Calculated properties

Au6GeO8S (I4_1/amd) / r²SCAN / volume: 14.1 A^3/atom
Al4AsGa2Sb5 (Pmm2) / optB88-vdW (remark: doubtful: it includes the strain energy of another functional's geometry) / formation energy from the elements: -0.26 eV atom⁻¹
MnRe2O8 (P-3m1), +0.5% biaxial strain in the (0001) plane / r2SCAN+rVV10 (remark: not the ground state) / unit-cell edge length a: 5.853 Å / cell length c: 5.819 Å / crystallographic density D_x: 5.342 g/cm^3 / average nearest-neighbour interatomic distance: 1.759 Å / shortest Mn–neighbor distance in the first coordination shell: 2.101 Å / maximum distance from Mn to its first-shell neighbors: 2.101 Å [expt.: unstrained MnRe2O8 (P-3m1): a = 5.866 Å (single crystal, 295 K, single-crystal X-ray diffraction); unstrained MnRe2O8 (phase not stated): density = 5.12 g/cm³]
As7B3In4 (R3m) / LDA / mean density of states in a window of roughly ±0.4 eV centred on E_F: 0.083 states/eV per atom
Be2Cd3Se2Te3 (R3m) / PET-OMat-S (machine-learned potential) / volume: 28.2 A^3/atom
Ru2NiPdSi2 (P4/mmm) / GGA-PBEsol (remark: without LO-TO splitting) / highest Γ-point phonon frequency: 374 cm^-1
CuGa4MnSe8 (R3m), biaxial ε_∥ = +1.5%, (0001) plane / GGA-PBEsol / mean density of states in a window of roughly ±0.4 eV centred on E_F: 0.290 states/eV per atom / spin polarization P close to the Fermi level: -5.96 % / largest on-site spin moment: 3.427 μB / E(ε) − E(0): 3.741 meV/atom / half-trace of the in-plane stress tensor (compression negative): 1.964 GPa
Rb2AgCrI6 (P-3m1) / PBEsol+DMFT / long-time d-shell moment in the paramagnet (maximum over sites): 3.383 μB / maximum equal-time d-shell moment: 3.561 μB
Li2NaP2Y (P-3m1) / GGA-PBEsol / volume: 17.2 A^3/atom
As6Cu6Hf2Ta (P-31m), biaxial ε_∥ = -3%, (11-20) plane / optPBE-vdW / volume: 16.9 A^3/atom
ordered In0.5Al0.5Te (I4/mcm) / SevenNet-l3i5 (machine-learned potential) (remark: without LO-TO splitting) / highest Γ-point phonon frequency: 345 cm^-1
Al2Cd2S4Se (P-3m1) / vdW-DF-cx / calculated lowest direct band-gap energy E_dir: 0.501 eV